Computed values

BaSb2O6(11-20) on LaOS(201) was studied in r²SCAN+rVV10 with HSE06 band edges, where its VBM of the film relative to the substrate equals -3.45 eV and its CBM of the film relative to the substrate equals -1.10 eV.

HfSiS(001) deposited on Ge(100) was studied in r²SCAN+rVV10 with HSE06 band edges (remark: this method failed a lab check: a barrier's change between two metals on one substrate), where its n-type Schottky barrier equals 0.619 eV and its p-type Schottky barrier equals 0.0520 eV.

Within r²SCAN+rVV10, Fm-3m Ni(100) on Pnma NdBO3(101) (remark: this method failed a lab check: work of separation) is found to have a work of separation per unit area of 1.36 J m-2.

Within r²SCAN+rVV10, YMg(100) grown on AlInAs2(100) [zincblende (110)], fit 2 is found to have a minimum distance across the interface d_min of 2.64 Å and an interfacial dipole energy of -1.43 eV.

TiAl(101) grown on Ca3PN(100), fit 3 was studied in r²SCAN+rVV10, where its minimum distance across the interface d_min equals 1.83 Å and its interfacial dipole energy equals 2.39 eV.

Zr5Te4(110) deposited on La2SiO5(10-1) was studied in r²SCAN+rVV10 with HSE06 band edges (remark: this method failed a lab check: a barrier's change between two metals on one substrate), where its n-type Schottky barrier equals 1.73 eV and its p-type Schottky barrier equals 4.51 eV.

Within r²SCAN+rVV10 with HSE06 band edges, P63/mmc LiO(11-20) on Ia-3 Lu2O3(110) is found to have a VBM of the film relative to the substrate of 0.0879 eV and a CBM of the film relative to the substrate of -1.27 eV.

cubic indium arsenide (F-43m) was studied in r²SCAN, where its volume equals 28.5 Å³/atom. Measurements on InAs (F-43m) find a volume of 27.79 Å³/atom (diffraction).